Simulation summary

monoclinic Sn2GeSiO8 [C2/m, No. 12] | PET-MAD-S 1.6 (machine-learned potential) (remark: without LO-TO splitting) | highest-frequency Γ mode without LO–TO splitting: 828 cm⁻¹
trigonal BaGaSnH [P3m1, No. 156] | MACE-MPA-0 (machine-learned potential) (remark: without LO-TO splitting) | highest-frequency Γ mode without LO–TO splitting: 1122 cm⁻¹
hexagonal CeIrAs [P6_3/mmc, No. 194] | PBEsol (remark: without LO-TO splitting) | highest-frequency Γ mode without LO–TO splitting: 241 cm⁻¹
TaCu2Al [P4mm] | PBEsol (remark: without LO-TO splitting) | highest-frequency Γ mode without LO–TO splitting: 317 cm⁻¹
Ga2TeSe, freestanding sheet, +1% uniaxial strain in its plane, at right angles to a shortest lattice vector | SevenNet-l3i5+D3(BJ) (machine-learned potential) (remark: without LO-TO splitting) | highest-frequency Γ mode without LO–TO splitting: 261 cm⁻¹
P [Cmce], at 2 GPa | LDA (remark: without LO-TO splitting) | highest-frequency Γ mode without LO–TO splitting: 448 cm⁻¹; vs lab value: P (orthorhombic A17 black phosphorus, Cmce) at ambient pressure: highest zone-centre phonon = 467 cm⁻¹ (Raman)
tetragonal BaCaSn2O6 [P4/mmm, No. 123] | LDA (remark: without LO-TO splitting) | highest-frequency Γ mode without LO–TO splitting: 820 cm⁻¹
TiSiC2 [P63mc] | PET-OMat-S (machine-learned potential) (remark: without LO-TO splitting) | highest-frequency Γ mode without LO–TO splitting: 765 cm⁻¹
MoSiC2 [P3m1], +2.4% biaxial strain in the (0001) plane, other dimensions held | PET-OMat-S (machine-learned potential) (remark: without LO-TO splitting) | highest-frequency Γ mode without LO–TO splitting: 719 cm⁻¹
monoclinic SnPb2O6 [C2/m, No. 12] | SevenNet-0 (machine-learned potential) (remark: without LO-TO splitting) | highest-frequency Γ mode without LO–TO splitting: 561 cm⁻¹
trigonal GaBP2 [P3m1, No. 156], +2% biaxial strain in the (0001) plane, other dimensions held | SevenNet-0 (machine-learned potential) (remark: without LO-TO splitting) | highest-frequency Γ mode without LO–TO splitting: 591 cm⁻¹
PdTe2 [P-3m1], -3% biaxial strain in the (0001) plane, other dimensions held | PBE (remark: without LO-TO splitting) | highest-frequency Γ mode without LO–TO splitting: 188 cm⁻¹
Cu2O [Pn-3m] | PBE+U (remark: without LO-TO splitting) | highest-frequency Γ mode without LO–TO splitting: 589 cm⁻¹; vs lab value: highest zone-centre phonon = 605 cm⁻¹ (cuprite, single crystal, infrared reflectance with Kramers-Kronig transformation)
hexagonal AgCdN [P6_3/mmc, No. 194] | PBEsol (remark: without LO-TO splitting) | highest-frequency Γ mode without LO–TO splitting: 328 cm⁻¹
NbRu3O8 [R-3] | MACE-MPA-0 (machine-learned potential) (remark: without LO-TO splitting) | highest-frequency Γ mode without LO–TO splitting: 598 cm⁻¹
trigonal yttrium oxyfluoride | PBEsol (remark: without LO-TO splitting) | highest-frequency Γ mode without LO–TO splitting: 482 cm⁻¹
trigonal Ga3AlN4 [P3m1, No. 156] | SevenNet-0+D3(BJ) (machine-learned potential) (remark: without LO-TO splitting) | highest-frequency Γ mode without LO–TO splitting: 718 cm⁻¹
orthorhombic SiGe [Pmma, No. 51], -1% biaxial strain in the (010) plane | rSCAN (remark: without LO-TO splitting) | highest-frequency Γ mode without LO–TO splitting: 500 cm⁻¹; vs lab value: Si0.5Ge0.5 (diamond-type random alloy, Fd-3m): highest zone-centre phonon = 490 cm⁻¹ (film, 300 K, Raman scattering)
cubic indium nitride (InN) [F-43m, No. 216], -1% uniaxial strain along [111] | PET-OMat-S (machine-learned potential) (remark: without LO-TO splitting) | highest-frequency Γ mode without LO–TO splitting: 439 cm⁻¹; vs lab value: InN (F-43m): highest zone-centre phonon = 457 cm⁻¹ (film, Raman scattering)
trigonal LuYO3 [P3m1, No. 156], on the lattice of LaYO3 | PBEsol (remark: without LO-TO splitting) | highest-frequency Γ mode without LO–TO splitting: 470 cm⁻¹
tetragonal VTaO4 [P-4m2, No. 115] | PET-OMat-S (machine-learned potential) (remark: without LO-TO splitting) | highest-frequency Γ mode without LO–TO splitting: 680 cm⁻¹
tetragonal lead titanate (PbTiO3) [P4mm, No. 99], +3.6% biaxial strain in the (001) plane, other dimensions held | LDA (remark: without LO-TO splitting) | highest-frequency Γ mode without LO–TO splitting: 624 cm⁻¹; vs lab value: unstrained PbTiO3 (tetragonal, P4mm): highest zone-centre phonon = 794 cm⁻¹ (single crystal, A1(LO3) mode, Raman)
Sc2BiAlO6 [R3] | SevenNet-l3i5 (machine-learned potential) (remark: without LO-TO splitting) | highest-frequency Γ mode without LO–TO splitting: 646 cm⁻¹
inverse perovskite Ti3AlN | MACE-MPA-0+D3(BJ) (machine-learned potential) (remark: without LO-TO splitting) | highest-frequency Γ mode without LO–TO splitting: 531 cm⁻¹